Simulation summary

Calculations on Heusler Co2MnGa (Fm-3m) with HSE06 hybrid DFT (remark: doubtful) yield a lowest Γ-point phonon frequency excluding acoustic modes (imaginary reported as negative) of 180.0 cm^-1.

Calculations on rhombohedral CdZn2In2O6 (R3m) (+3% biaxial strain in the (11-20) plane) with HSE06 hybrid DFT yield a calculated energy gap of 1.8 eV.

With HSE06 hybrid DFT, we obtain for cubic CaCdAgIn (F-43m) an average volume per atom of 23 Å^3/atom.

With TPSS, we obtain for orthorhombic OsB2 (+2% biaxial strain in the (001) plane) a calculated energy gap of 0.0 eV. Experimentally, unstrained OsB2 (Pmmn) has a band gap of 0 eV (a metal, no gap).

Calculations on cubic Heusler Mn3Ga with r2SCAN meta-GGA (remark: not the ground state; doubtful) yield an average volume per atom of 13 Å^3/atom.

Calculations on trigonal Mo4W5 (P-3m1) with HSE06 hybrid DFT yield a lowest Γ-point phonon frequency excluding acoustic modes (imaginary reported as negative) of 125.8 cm^-1.

With r2SCAN+SOC, we obtain for Zr3TiBi2As2 (P3m1) an electronic density of states near the Fermi level (within about 0.2 eV) of 0.316 states/eV per atom.

With DFT (PBEsol), we obtain for hexagonal Hf2PbN (P63/mmc) a ΔHf of -1.0 eV per atom.

With HSE06 hybrid DFT, we obtain for tetragonal La3RhZn2 (P4/mmm) an average volume per atom of 26 Å^3/atom.

With rVV10, we obtain for orthorhombic PtSSe (Pmn21) (remark: without LO-TO splitting) a highest optical phonon frequency at Γ of 301 cm^-1.

With RPA@r2SCAN, we obtain for hexagonal ordered Hf0.5Zr0.5N (P63/mmc) a ΔHf of -1.9 eV per atom.

Calculations on hexagonal WSi2 (P6222) with r2SCAN meta-GGA yield a unit-cell edge length a of 4.580 Å, a unit-cell edge length c of 6.609 Å, a calculated density of 9.960 g/cm^3, an average distance from each atom to its closest neighbor of 2.563 Å, a d_min(W–first shell) of 2.576 Å and a largest W–ligand distance in the first coordination shell of 2.669 Å. In the lab, it shows a = 4.614, c = 6.414 Å (hexagonal) and a density of 10.12 g/cm³ (CrSi2 type (C40), X-ray density).